[r²SCAN] Zn4Cu4Ca3 (I-43m) (remark: metallic, and in good metals electrons carry most of the heat): κ_e (Wiedemann–Franz, 300 K) = 30 W/(m K), Pugh's ratio B/G = 2.42, speed of longitudinal sound waves = 4.52 km s⁻¹, transverse sound velocity = 2.33 km s⁻¹, average sound velocity = 2.61 km s⁻¹, Θ_D = 292 K, theoretical minimum κ_L = 0.72 W/(m K)
[r²SCAN] MnPd7Ge2 (I4/mmm) (remark: metallic, and in good metals electrons carry most of the heat): electronic thermal conductivity at 300 K from the Wiedemann–Franz law (PBEsol) = 49 W/(m K), Pugh's ratio B/G = 3.06, speed of longitudinal sound waves = 4.76 km s⁻¹, transverse sound velocity = 2.27 km s⁻¹, average sound velocity = 2.55 km s⁻¹, Θ_D = 303 K, theoretical minimum κ_L = 0.82 W/(m K)
[r²SCAN] rock-salt zirconium(IV) carbide (Fm-3m) (remark: metallic, and in good metals electrons carry most of the heat): κ_e (Wiedemann–Franz, 300 K) = 40 W/(m K), Pugh's ratio B/G = 1.34, speed of longitudinal sound waves = 8.37 km s⁻¹, transverse sound velocity = 5.12 km s⁻¹, average sound velocity = 5.65 km s⁻¹, Θ_D = 714 K, theoretical minimum κ_L = 1.9 W/(m K) [experiment: longitudinal speed of sound 8.24 km/s (298 K), Debye temperature 649 K (calorimetric, per gram-atom basis, average or preferred value, low-temperature heat capacity)]
[r²SCAN] InNb2 (I4/mmm) (remark: metallic, and in good metals electrons carry most of the heat): κ_e (Wiedemann–Franz, 300 K) = 25 W/(m K), Pugh's ratio B/G = 1.98, speed of longitudinal sound waves = 5.26 km s⁻¹, transverse sound velocity = 2.89 km s⁻¹, average sound velocity = 3.22 km s⁻¹, Θ_D = 357 K, theoretical minimum κ_L = 0.85 W/(m K)
[r²SCAN] thiospinel Zr2CuS4 (remark: metallic, and in good metals electrons carry most of the heat): κ_e (Wiedemann–Franz, 300 K) = 12 W/(m K), Pugh's ratio B/G = 2.86, speed of longitudinal sound waves = 5.60 km s⁻¹, transverse sound velocity = 2.74 km s⁻¹, average sound velocity = 3.08 km s⁻¹, Θ_D = 337 K, theoretical minimum κ_L = 0.83 W/(m K)
[r²SCAN] Al2GaC (P63/mmc) (remark: metallic, and in good metals electrons carry most of the heat): κ_e (Wiedemann–Franz, 300 K) = 39 W/(m K), Pugh's ratio B/G = 1.97, speed of longitudinal sound waves = 6.76 km s⁻¹, transverse sound velocity = 3.72 km s⁻¹, average sound velocity = 4.15 km s⁻¹, Θ_D = 521 K, theoretical minimum κ_L = 1.4 W/(m K)
[r²SCAN] Ag3Y2 (I4/mmm) (remark: metallic, and in good metals electrons carry most of the heat): κ_e (Wiedemann–Franz, 300 K) = 30 W/(m K), Pugh's ratio B/G = 2.81, speed of longitudinal sound waves = 3.90 km s⁻¹, transverse sound velocity = 1.91 km s⁻¹, average sound velocity = 2.15 km s⁻¹, Θ_D = 227 K, theoretical minimum κ_L = 0.54 W/(m K)
[r²SCAN] AlB2-type magnesium diboride (P6/mmm) (remark: metallic, and in good metals electrons carry most of the heat): κ_e (Wiedemann–Franz, 300 K) = 110 W/(m K), Pugh's ratio B/G = 1.20, speed of longitudinal sound waves = 11.0 km s⁻¹, transverse sound velocity = 6.92 km s⁻¹, average sound velocity = 7.62 km s⁻¹, Θ_D = 1069 K, theoretical minimum κ_L = 3.1 W/(m K) [experiment: Debye temperature 750 K (calorimetric, from zero-field background analysis, specific heat)]
[r²SCAN] Zr2Sb (I4/mmm) (remark: metallic, and in good metals electrons carry most of the heat): κ_e (Wiedemann–Franz, 300 K) = 20 W/(m K), Pugh's ratio B/G = 3.20, speed of longitudinal sound waves = 4.65 km s⁻¹, transverse sound velocity = 2.18 km s⁻¹, average sound velocity = 2.46 km s⁻¹, Θ_D = 258 K, theoretical minimum κ_L = 0.63 W/(m K)
[r²SCAN] ZnTi3C (Pm-3m) (remark: metallic, and in good metals electrons carry most of the heat): κ_e (Wiedemann–Franz, 300 K) = 23 W/(m K), Pugh's ratio B/G = 1.37, speed of longitudinal sound waves = 7.84 km s⁻¹, transverse sound velocity = 4.77 km s⁻¹, average sound velocity = 5.27 km s⁻¹, Θ_D = 647 K, theoretical minimum κ_L = 1.6 W/(m K)
[r²SCAN+rVV10] Sc5Bi4Se (I4/mmm) (remark: metallic, and in good metals electrons carry most of the heat): electronic thermal conductivity at 300 K from the Wiedemann–Franz law (r2SCAN) = 12 W/(m K), Pugh's ratio B/G = 1.73, speed of longitudinal sound waves = 4.05 km s⁻¹, transverse sound velocity = 2.31 km s⁻¹, average sound velocity = 2.57 km s⁻¹, Θ_D = 260 K, theoretical minimum κ_L = 0.56 W/(m K)
[r²SCAN] Ga4Ni4Ca3 (I-43m) (remark: metallic, and in good metals electrons carry most of the heat): κ_e (Wiedemann–Franz, 300 K) = 21 W/(m K), Pugh's ratio B/G = 2.15, speed of longitudinal sound waves = 5.14 km s⁻¹, transverse sound velocity = 2.75 km s⁻¹, average sound velocity = 3.07 km s⁻¹, Θ_D = 350 K, theoretical minimum κ_L = 0.87 W/(m K)
[r²SCAN] Zr2TaC2 (C2/c) (remark: metallic, and in good metals electrons carry most of the heat): κ_e (Wiedemann–Franz, 300 K) = 29 W/(m K), Pugh's ratio B/G = 1.47, speed of longitudinal sound waves = 6.46 km s⁻¹, transverse sound velocity = 3.86 km s⁻¹, average sound velocity = 4.27 km s⁻¹, Θ_D = 518 K, theoretical minimum κ_L = 1.3 W/(m K)
[r²SCAN] Zr2GeN (P63/mmc) (remark: metallic, and in good metals electrons carry most of the heat): κ_e (Wiedemann–Franz, 300 K) = 30 W/(m K), Pugh's ratio B/G = 2.06, speed of longitudinal sound waves = 6.24 km s⁻¹, transverse sound velocity = 3.39 km s⁻¹, average sound velocity = 3.78 km s⁻¹, Θ_D = 448 K, theoretical minimum κ_L = 1.1 W/(m K)
[r²SCAN] Al3Ag (Pmmn) (remark: metallic, and in good metals electrons carry most of the heat): κ_e (Wiedemann–Franz, 300 K) = 150 W/(m K), Pugh's ratio B/G = 1.91, speed of longitudinal sound waves = 5.89 km s⁻¹, transverse sound velocity = 3.27 km s⁻¹, average sound velocity = 3.64 km s⁻¹, Θ_D = 429 K, theoretical minimum κ_L = 1.1 W/(m K)
[r²SCAN+rVV10] ThSbSe (P4/nmm) (remark: metallic, and in good metals electrons carry most of the heat): electronic thermal conductivity at 300 K from the Wiedemann–Franz law (r2SCAN) = 36 W/(m K), Pugh's ratio B/G = 2.13, speed of longitudinal sound waves = 3.96 km s⁻¹, transverse sound velocity = 2.13 km s⁻¹, average sound velocity = 2.38 km s⁻¹, Θ_D = 237 K, theoretical minimum κ_L = 0.51 W/(m K)
[r²SCAN] AlZnAg6 (P-6m2) (remark: metallic, and in good metals electrons carry most of the heat): κ_e (Wiedemann–Franz, 300 K) = 100 W/(m K), Pugh's ratio B/G = 4.31, speed of longitudinal sound waves = 3.89 km s⁻¹, transverse sound velocity = 1.64 km s⁻¹, average sound velocity = 1.85 km s⁻¹, Θ_D = 217 K, theoretical minimum κ_L = 0.61 W/(m K)
[r²SCAN] PtRhTi (P63/mmc) (remark: metallic, and in good metals electrons carry most of the heat): κ_e (Wiedemann–Franz, 300 K) = 16 W/(m K), Pugh's ratio B/G = 3.91, speed of longitudinal sound waves = 4.92 km s⁻¹, transverse sound velocity = 2.15 km s⁻¹, average sound velocity = 2.43 km s⁻¹, Θ_D = 295 K, theoretical minimum κ_L = 0.85 W/(m K)
[r²SCAN] Ir3ErB2 (P6/mmm) (remark: metallic, and in good metals electrons carry most of the heat): κ_e (Wiedemann–Franz, 300 K) = 14 W/(m K), Pugh's ratio B/G = 1.98, speed of longitudinal sound waves = 5.30 km s⁻¹, transverse sound velocity = 2.91 km s⁻¹, average sound velocity = 3.25 km s⁻¹, Θ_D = 409 K, theoretical minimum κ_L = 1.1 W/(m K)
[r²SCAN] Cu4RbS3 (P4/mmm) (remark: metallic, and in good metals electrons carry most of the heat): electronic thermal conductivity at 300 K from the Wiedemann–Franz law (PBEsol) = 11 W/(m K), Pugh's ratio B/G = 2.26, speed of longitudinal sound waves = 4.03 km s⁻¹, transverse sound velocity = 2.12 km s⁻¹, average sound velocity = 2.38 km s⁻¹, Θ_D = 270 K, theoretical minimum κ_L = 0.67 W/(m K)
[r²SCAN] Fe3Zr2Si (P63/mmc) (remark: metallic, and in good metals electrons carry most of the heat): electronic thermal conductivity at 300 K from the Wiedemann–Franz law (PBEsol) = 21 W/(m K), Pugh's ratio B/G = 1.46, speed of longitudinal sound waves = 6.24 km s⁻¹, transverse sound velocity = 3.74 km s⁻¹, average sound velocity = 4.13 km s⁻¹, Θ_D = 503 K, theoretical minimum κ_L = 1.3 W/(m K)
[r²SCAN] Zn6Ru (Fm-3m) (remark: metallic, and in good metals electrons carry most of the heat): κ_e (Wiedemann–Franz, 300 K) = 15 W/(m K), Pugh's ratio B/G = 2.19, speed of longitudinal sound waves = 4.96 km s⁻¹, transverse sound velocity = 2.64 km s⁻¹, average sound velocity = 2.95 km s⁻¹, Θ_D = 357 K, theoretical minimum κ_L = 0.94 W/(m K)
[r²SCAN] Hf4AlSnC2 (P-6m2) (remark: metallic, and in good metals electrons carry most of the heat): κ_e (Wiedemann–Franz, 300 K) = 42 W/(m K), Pugh's ratio B/G = 1.37, speed of longitudinal sound waves = 5.17 km s⁻¹, transverse sound velocity = 3.14 km s⁻¹, average sound velocity = 3.47 km s⁻¹, Θ_D = 403 K, theoretical minimum κ_L = 0.97 W/(m K)
[r²SCAN] Ir4NbMg3 (P4/mmm) (remark: metallic, and in good metals electrons carry most of the heat): κ_e (Wiedemann–Franz, 300 K) = 150 W/(m K), Pugh's ratio B/G = 1.91, speed of longitudinal sound waves = 4.98 km s⁻¹, transverse sound velocity = 2.77 km s⁻¹, average sound velocity = 3.08 km s⁻¹, Θ_D = 372 K, theoretical minimum κ_L = 0.96 W/(m K)
[r²SCAN] CsCl-type TcTi (remark: metallic, and in good metals electrons carry most of the heat): κ_e (Wiedemann–Franz, 300 K) = 90 W/(m K), Pugh's ratio B/G = 2.98, speed of longitudinal sound waves = 6.19 km s⁻¹, transverse sound velocity = 2.98 km s⁻¹, average sound velocity = 3.35 km s⁻¹, Θ_D = 406 K, theoretical minimum κ_L = 1.1 W/(m K)
[r²SCAN+rVV10] In4HgTe3 (P2/c) (remark: metallic, and in good metals electrons carry most of the heat): electronic thermal conductivity at 300 K from the Wiedemann–Franz law (r2SCAN) = 5.9 W/(m K), Pugh's ratio B/G = 3.19, speed of longitudinal sound waves = 2.76 km s⁻¹, transverse sound velocity = 1.30 km s⁻¹, average sound velocity = 1.46 km s⁻¹, Θ_D = 141 K, theoretical minimum κ_L = 0.31 W/(m K)
[r²SCAN] Ni5Co (Cmmm) (remark: metallic, and in good metals electrons carry most of the heat): electronic thermal conductivity at 300 K from the Wiedemann–Franz law (PBEsol) = 390 W/(m K), Pugh's ratio B/G = 2.12, speed of longitudinal sound waves = 6.20 km s⁻¹, transverse sound velocity = 3.34 km s⁻¹, average sound velocity = 3.73 km s⁻¹, Θ_D = 506 K, theoretical minimum κ_L = 1.5 W/(m K)
[r²SCAN] Al6Ga2Ru (P-62m) (remark: metallic, and in good metals electrons carry most of the heat): electronic thermal conductivity at 300 K from the Wiedemann–Franz law (PBEsol) = 47 W/(m K), Pugh's ratio B/G = 1.81, speed of longitudinal sound waves = 6.09 km s⁻¹, transverse sound velocity = 3.43 km s⁻¹, average sound velocity = 3.82 km s⁻¹, Θ_D = 453 K, theoretical minimum κ_L = 1.1 W/(m K)
[r²SCAN] Sc4SeS3 (Cmmm) (remark: metallic, and in good metals electrons carry most of the heat): κ_e (Wiedemann–Franz, 300 K) = 17 W/(m K), Pugh's ratio B/G = 1.82, speed of longitudinal sound waves = 6.58 km s⁻¹, transverse sound velocity = 3.70 km s⁻¹, average sound velocity = 4.12 km s⁻¹, Θ_D = 465 K, theoretical minimum κ_L = 1.1 W/(m K)
[r²SCAN] C40 niobium disilicide (remark: metallic, and in good metals electrons carry most of the heat): κ_e (Wiedemann–Franz, 300 K) = 24 W/(m K), Pugh's ratio B/G = 1.21, speed of longitudinal sound waves = 8.25 km s⁻¹, transverse sound velocity = 5.17 km s⁻¹, average sound velocity = 5.69 km s⁻¹, Θ_D = 694 K, theoretical minimum κ_L = 1.7 W/(m K) [experiment: Debye temperature 688 K (from elastic constants, resonant ultrasound)]
[r²SCAN] Pt3CaB (P4mm) (remark: metallic, and in good metals electrons carry most of the heat): κ_e (Wiedemann–Franz, 300 K) = 39 W/(m K), Pugh's ratio B/G = 4.06, speed of longitudinal sound waves = 4.11 km s⁻¹, transverse sound velocity = 1.77 km s⁻¹, average sound velocity = 2.00 km s⁻¹, Θ_D = 238 K, theoretical minimum κ_L = 0.68 W/(m K)
[r²SCAN] NiCaGe2 (Cmcm) (remark: metallic, and in good metals electrons carry most of the heat): κ_e (Wiedemann–Franz, 300 K) = 33 W/(m K), Pugh's ratio B/G = 2.01, speed of longitudinal sound waves = 5.05 km s⁻¹, transverse sound velocity = 2.76 km s⁻¹, average sound velocity = 3.08 km s⁻¹, Θ_D = 348 K, theoretical minimum κ_L = 0.85 W/(m K)